hybrid DFT (HSE06) gives Ca₂Sn (P6₃/mmc, hexagonal) a calculated fundamental gap including spin–orbit effects of 0.00 eV. Experiment gives Ca2Sn (Pnma) a band gap of 0.9 eV (298 K).

r2SCAN+rVV10 predicts that IrNb₃S₈ (C2/m, monoclinic) has a calculated fundamental gap including spin–orbit effects of 0.00 eV.

DFT (r2SCAN) predicts that YAg2Sn (Pmmn) has a calculated fundamental gap including spin–orbit effects of 0.00 eV.

DFT (r2SCAN) gives PtCuZn2 (Pmmn) a calculated fundamental gap including spin–orbit effects of 0.00 eV.

DFT (r2SCAN) gives SrIrAl9 (P63/mmc) a calculated fundamental gap including spin–orbit effects of 0.00 eV.

hybrid DFT (HSE06) gives Cs3Rb4KCl8 (R-3m) a calculated fundamental gap including spin–orbit effects of 6.21 eV.

hybrid DFT (HSE06) predicts that AuAlTe (C2/m, monoclinic) has a calculated fundamental gap including spin–orbit effects of 0.00 eV.

r2SCAN+rVV10 gives Ba₂La₃Te₆ (C2/m, monoclinic) a calculated fundamental gap including spin–orbit effects of 0.00 eV.

hybrid DFT (HSE06) predicts that SrHfBi2 (R-3m) has a calculated fundamental gap including spin–orbit effects of 0.00 eV.

DFT (r2SCAN) predicts that Nb₂IrAu (P4/mmm, tetragonal) has a calculated fundamental gap including spin–orbit effects of 0.00 eV.

hybrid DFT (HSE06) predicts that YTe₃ (Cmcm, orthorhombic) has a calculated fundamental gap including spin–orbit effects of 0.00 eV.

DFT (r2SCAN) gives Pt2B (P21/c) a calculated fundamental gap including spin–orbit effects of 0.00 eV.

hybrid DFT (HSE06) gives KAcCu₂Sb₂ (P3̄m1, trigonal) a calculated fundamental gap including spin–orbit effects of 0.00 eV.

r2SCAN+rVV10 predicts that TaS₄I (C2/c, monoclinic) has a calculated fundamental gap including spin–orbit effects of 0.00 eV.

DFT (r2SCAN) predicts that TiNiPdSn (F4̄3m, cubic) has a calculated fundamental gap including spin–orbit effects of 0.00 eV.

DFT (r2SCAN) gives V5Mn4Ir (P4/mmm) a calculated fundamental gap including spin–orbit effects of 0.00 eV.

hybrid DFT (HSE06) gives BaSrAu₂Bi₂ (P3̄m1, trigonal) a calculated fundamental gap including spin–orbit effects of 0.00 eV.

hybrid DFT (HSE06) predicts that TaPdTe₅ (Cmcm, orthorhombic) has a calculated fundamental gap including spin–orbit effects of 0.00 eV. Measurements on it find a band gap of 0 eV (layered orthorhombic, metallic, no gap).

hybrid DFT (HSE06) predicts that Sr₂AgAuSb₂ (P6̄m2, hexagonal) has a calculated fundamental gap including spin–orbit effects of 0.00 eV.

DFT (r2SCAN) gives HfNbAl (Imma, orthorhombic) a calculated fundamental gap including spin–orbit effects of 0.00 eV.

hybrid DFT (HSE06) predicts that Y₆SnTe₂Se₃ (C2/m, monoclinic) has a calculated fundamental gap including spin–orbit effects of 0.00 eV.

DFT (r2SCAN) predicts that WRuIr₆ (P4/mmm, tetragonal) has a calculated fundamental gap including spin–orbit effects of 0.00 eV.

DFT (r2SCAN) predicts that Y₂Ir₅GaB₂ (P4/mbm, tetragonal) has a calculated fundamental gap including spin–orbit effects of 0.00 eV.

hybrid DFT (HSE06) predicts that Sc₅SbS₄ (Immm, orthorhombic) has a calculated fundamental gap including spin–orbit effects of 0.00 eV.